How well do first-principles methods describe C2H5FeN2O3S (C2/c)?

### Volume
| source | value | notes |
|---|---|---|
| expt. | 11.28 Å³/atom | 150 K, diffraction |
| r²SCAN+rVV10 | 10.59 Å³/atom | calculated |